{"formula": "AgAl", "sg": "P3m1", "xc": "PBE", "density of states N(E) averaged over approximately EF ± 0.2 eV [states/eV per atom]": 0.263, "mean Fermi speed [10⁵ m/s]": 8.954}
{"formula": "nickel monoiodide (NiI)", "sg": "Fm-3m, #225", "xc": "LDA", "E_form [eV atom⁻¹]": 0.08}
{"formula": "TaVC2", "sg": "R3m, #160", "xc": "PBEsol", "B0 [GPa]": 221}
{"formula": "cubic zinc selenide", "case": "-1% biaxial strain parallel to (111)", "xc": "PBE", "volume [Å3/atom]": 23.4, "expt.": "unstrained ZnSe (F-43m): volume 22.76 Å³/atom (diffraction)"}
{"formula": "rhombohedral sodium azide", "case": "uniaxial strain ε = +3% along [11-20]", "xc": "HSE06@PBE", "remark": "doubtful: the cells may differ in a second way, such as a distortion that only some of them made, so their differences needn't come from the stated change", "computed smallest valence-to-conduction band gap at the same k-point [eV]": 5.816}
{"formula": "B1 scandium arsenide", "case": "at p = 5 GPa", "xc": "PBEsol", "B0 [GPa]": 112}
{"formula": "HfMoC", "sg": "P3m1, #156", "xc": "PBEsol", "density of states N(E) averaged over approximately EF ± 0.2 eV [states/eV per atom]": 0.676, "mean Fermi speed [10⁵ m/s]": 2.193, "direction-averaged Drude plasma frequency [eV]": 2.452, "unscreened plasma energy in the basal plane [eV]": 2.555, "bare c-axis plasma frequency ωp,c [eV]": 2.231, "orientation-averaged ρλ product [10⁻¹⁶ Ω m²]": 18.54}
{"formula": "Ta2NbCN2", "sg": "P-6m2, #187", "xc": "PET-MAD-S 1.6 (machine-learned potential)", "Hill shear modulus [GPa]": 181.0, "Young's modulus E in the Hill approximation [GPa]": 444.6, "elastic stiffness constant C11 [GPa]": 510.8, "elastic stiffness constant C12 [GPa]": 131.3, "elastic stiffness constant C13 [GPa]": 131.4, "elastic stiffness constant C33 [GPa]": 661.9}
{"formula": "w-indium nitride", "case": "(0001) biaxial strain, ε∥ = +2.4%, ε⊥ = 0", "xc": "GFN1-xTB (tight binding)", "energy relative to the unstrained structure [meV atom⁻¹]": 10.35, "average in-plane stress (tensile positive) [GPa]": 3.751}
{"formula": "Ga4PAs3", "sg": "P-43m, #215", "xc": "PBEsol", "average electron effective mass [m_e]": 0.05, "expt.": "GaP0.25As0.75 (alloy, F-43m): electron mass 0.15 m_e (5.7e+18 carriers per cm³, 300 K, n-type, reflectivity and Faraday rotation)"}
{"formula": "wurtzite aluminum nitride", "case": "at p = 3 GPa", "xc": "HSE06+D3(BJ)", "computed band gap Eg [eV]": 5.67, "expt.": "AlN (P63mc) at ambient pressure: band gap 6.0 eV (direct)"}
{"formula": "Sc2PC2", "sg": "I4/mmm, #139", "xc": "PBE", "density of states N(E) averaged over approximately EF ± 0.2 eV [states/eV per atom]": 0.295}
{"formula": "TaRu2Al", "sg": "P4/mmm, #123", "xc": "MACE-MPA-0 (machine-learned potential)", "E_form [eV atom⁻¹]": -0.67}
{"formula": "NbTiN2", "sg": "P4/nmm, #129", "xc": "PBEsol", "elastic stiffness constant C33 [GPa]": 676.6, "elastic stiffness constant C44 [GPa]": 121.0, "VRH Poisson's ratio": 0.265, "longitudinal sound velocity vl (polycrystalline) [km/s]": 8.862, "polycrystalline shear wave velocity [km/s]": 5.013, "θD from the mean sound velocity [K]": 771.8}
{"formula": "tetragonal SrC2", "sg": "I4/mmm", "xc": "PET-MAD-S 1.6 (machine-learned potential)", "volume [Å3/atom]": 19.1, "expt.": "volume 19.09 Å³/atom (diffraction)"}
{"formula": "Nb2As3P", "sg": "Cm, #8", "xc": "PBEsol", "polycrystalline shear wave velocity [km/s]": 3.749, "θD from the mean sound velocity [K]": 479.1}
{"formula": "WMoC", "sg": "I-4m2, #119", "xc": "PBE", "density of states N(E) averaged over approximately EF ± 0.2 eV [states/eV per atom]": 0.427}
{"formula": "MgAg", "sg": "Pm-3m", "case": "on the lattice of YAg", "xc": "LAK", "density of states N(E) averaged over approximately EF ± 0.2 eV [states/eV per atom]": 0.328, "mean Fermi speed [10⁵ m/s]": 13.46}
{"formula": "zinc-blende aluminum antimonide", "case": "uniaxial strain ε = -1.5% along [001]", "xc": "HSE06", "computed band gap Eg [eV]": 1.66, "expt.": "unstrained AlSb (F-43m): band gap 1.62 eV (300 K)"}
{"formula": "SbBN2", "sg": "P-4m2, #115", "case": "at the lattice parameters of AlBN2", "xc": "PBEsol", "density of states N(E) averaged over approximately EF ± 0.2 eV [states/eV per atom]": 0.371, "mean Fermi speed [10⁵ m/s]": 4.020}
{"formula": "Y3PbS4", "sg": "Pm-3m", "xc": "LDA", "E_form [eV atom⁻¹]": -1.77}
{"formula": "defect chalcopyrite cadmium gallium telluride", "sg": "I-4, #82", "xc": "HSE06@PBE", "computed band gap Eg [eV]": 1.76}
{"formula": "AlB2-type zirconium diboride", "case": "-1.6% biaxial strain parallel to (11-20)", "xc": "PET-OMat-S (machine-learned potential)", "lowest ω_opt(Γ) (< 0 if imaginary) [cm^-1]": 460.7}
{"formula": "GaIn2P3", "sg": "P3m1", "xc": "PBEsol", "D_calc [g/cm^3]": 4.598, "average nearest-neighbor distance [Å]": 2.447, "length of lattice vector a [Å]": 4.052, "c [Å]": 9.961, "mean bond length between the In site and its 4 nearest neighbours [Å]": 2.518}
{"formula": "stishovite (silica)", "sg": "P42/mnm, #136", "case": "uniaxially strained by -3.6% along [110], zero transverse strain", "xc": "PBEsol", "average electron effective mass [m_e]": 0.46, "expt.": "SiO2 (amorphous): electron mass 0.5 m_e (film, tunnelling effective mass, thermally grown thin oxide, Fowler-Nordheim tunnelling)"}
{"formula": "beta-Sn", "sg": "I41/amd", "case": "+0.8% biaxial strain in the (001) plane", "xc": "PET-OMAD-S (machine-learned potential)", "volume [Å3/atom]": 27.1, "expt.": "unstrained Sn (I41/amd): volume 27.06 Å³/atom (298 K, diffraction)"}
{"formula": "boron suboxide (B6O)", "sg": "R-3m, #166", "case": "-1% biaxial strain parallel to (0001)", "xc": "PBEsol", "computed band gap Eg [eV]": 1.86}
{"formula": "Ti3NbH8", "sg": "Pm-3m, #221", "xc": "MS2", "E_form [eV atom⁻¹]": -0.49}
{"formula": "BaMg2Bi2", "sg": "P-3m1", "xc": "r2SCAN+rVV10", "volume [Å3/atom]": 34.0, "expt.": "volume 33.63 Å³/atom (diffraction)"}
{"formula": "GaBAs2", "sg": "P-4m2, #115", "case": "uniaxial strain ε = -1.2% along [110]", "xc": "LDA", "remark": "doubtful: the gap is so narrow that the bands may be crossed or inverted", "computed band gap Eg [eV]": 0.14}
{"formula": "CdZnS2", "sg": "P3m1, #156", "xc": "WC", "volume [Å3/atom]": 21.8}
{"formula": "fcc lead", "case": "at p = 4 GPa", "xc": "MEAM (force field)", "volume [Å3/atom]": 28.1, "expt.": "Pb (Fm-3m) at ambient pressure: volume 30.33 Å³/atom (diffraction)"}